Computed values

Compound	Symmetry	Case	Method	Remark	Result	expt.
Fe6BP2	P-62m	ferromagnetic order	DFT-PBEsol	-	magnetic moment per atom 1.24 Bohr magnetons per atom	-
ordered W0.5Mo0.5S1.5Se0.5	-	sheet, uniaxially strained in-plane by +2%, normal to a shortest lattice vector	Stillinger-Weber (force field)	-	energy difference ΔE with respect to the unstrained lattice 3.898 meV atom⁻¹; uniaxial stress as force per unit width (positive for tension) 2.128 N/m	-
ordered GaTe0.5Se0.5	P3m1	-	rev-vdW-DF2	-	average volume per atom 27.7 A^3/atom	-
TaSe5	Cmcm	P = 4.5 GPa	r2SCAN+D3(BJ)	-	average volume per atom 21.4 A^3/atom	-
Hf3ZrS8	R-3m	-	HSE06+D3(BJ)	-	computed direct band gap 1.734 eV	-
CsKMoOF5	Imm2	+2% biaxial strain in the (010) plane	DFT-HSE06	-	largest local magnetic moment (spin contribution) 0.909 Bohr magnetons; energy difference ΔE with respect to the unstrained lattice 0.040 meV atom⁻¹; mean in-plane normal stress in the tension-positive convention 0.253 GPa	-
RbLi2BrCl2	Immm	+1.6% [010] uniaxial strain	DFT-HSE06	-	computed VBM–CBM gap 6.03 eV	-
Pt2In	P63/mmc	(0001) biaxial strain, ε = +1%	DFT-PBEsol	-	density of states within about 0.2 eV of the Fermi energy 0.343 states/eV per atom; energy difference ΔE with respect to the unstrained lattice 4.425 meV atom⁻¹; mean in-plane normal stress in the tension-positive convention 4.136 GPa	-
Mn5InAl4	P4/mmm	-	DFT-PBEsol	-	density of states within about 0.2 eV of the Fermi energy 0.512 states/eV per atom; spin polarization near the Fermi level -35.72 %; largest local magnetic moment (spin contribution) 2.413 Bohr magnetons	-
PtTl2F6	P-3m1	-3% [1-100] uniaxial strain	DFT-PBEsol	-	median energy of optical excitations 6.838 eV; energy difference ΔE with respect to the unstrained lattice 1.779 meV atom⁻¹; uniaxial tensile stress (negative in compression) -0.983 GPa	-
Cs3KRb2S6	Imm2	-	B1WC	-	computed direct band gap 3.186 eV	-
Na2AgPS4	I-4	-	PET-MAD-S 1.6 (machine-learned potential)	-	lowest optical-branch frequency at the BZ center (negative for an imaginary mode) 41.11 cm-1	-
Rh3Co2	Cmmm	-	DFT-r2SCAN	doubtful	lowest optical-branch frequency at the BZ center (negative for an imaginary mode) 91.76 cm-1	-
BaAl2ZrO6	R32	-	DFT-r2SCAN	-	enthalpy of formation -3.15 eV atom⁻¹	-
CrPS3	C2/m	-	DFT-HSE06	-	magnetic moment per atom 0.65 Bohr magnetons per atom	-
K2TeBrCl5	I4mm	-1.2% [100] uniaxial strain	evGW0@r2SCAN	-	computed direct band gap 4.473 eV	-
ordered ZnPbAs0.5PSb0.5	P1	-	DFT-r2SCAN	-	crystallographic density Dx 6.264 g cm⁻³; average nearest-neighbor distance ⟨dNN⟩ 2.485 Å; unit cell dimension a 5.957 Å; lattice constant b 5.965 Å; lattice parameter c 7.318 Å; average of the 4 shortest interatomic distances from the Pb site 2.725 Å	-
MgIrRhAl	F-43m	(001) biaxial strain, ε = +1%	DFT-PBEsol	-	average volume per atom 13.9 A^3/atom	-
NiAuSn	F-43m	-	DFT-r2SCAN	-	crystallographic density Dx 10.77 g cm⁻³; average nearest-neighbor distance ⟨dNN⟩ 2.656 Å; unit cell dimension a 6.134 Å; average of the 4 shortest interatomic distances from the Ni site 2.656 Å	-
NaBiTi2O6	R3	-	DFT-r2SCAN	-	effective mass of electrons 1.46 mₑ	-
C50H60N4S2	P-1	-	r2SCAN+D3(BJ)	-	unit cell dimension a 7.055 Å; lattice constant b 7.568 Å; lattice parameter c 20.64 Å; crystallographic density Dx 1.239 g cm⁻³; average nearest-neighbor distance ⟨dNN⟩ 1.139 Å; d_min(N–first shell) 1.157 Å	a = 7.207, b = 7.742, c = 21.258 Å (293 K, X-ray diffraction, on the paper's own axes)
Ru3GaC	Pm-3m	with the lattice vectors of Co3GaC	WC	-	density of states within about 0.2 eV of the Fermi energy 0.732 states/eV per atom	-
Ti3Pt2NiGe3	P3m1	-	DFT-HSE06	-	unit cell dimension a 4.122 Å; lattice parameter c 10.11 Å; crystallographic density Dx 9.049 g cm⁻³; average nearest-neighbor distance ⟨dNN⟩ 2.485 Å	-
YZr2Rh4Zn	R-3m	-	DFT-r2SCAN	-	crystallographic density Dx 9.062 g cm⁻³; average nearest-neighbor distance ⟨dNN⟩ 2.714 Å; unit cell dimension a 4.560 Å; lattice parameter c 22.84 Å; average of the 8 shortest interatomic distances from the Y site 2.844 Å	-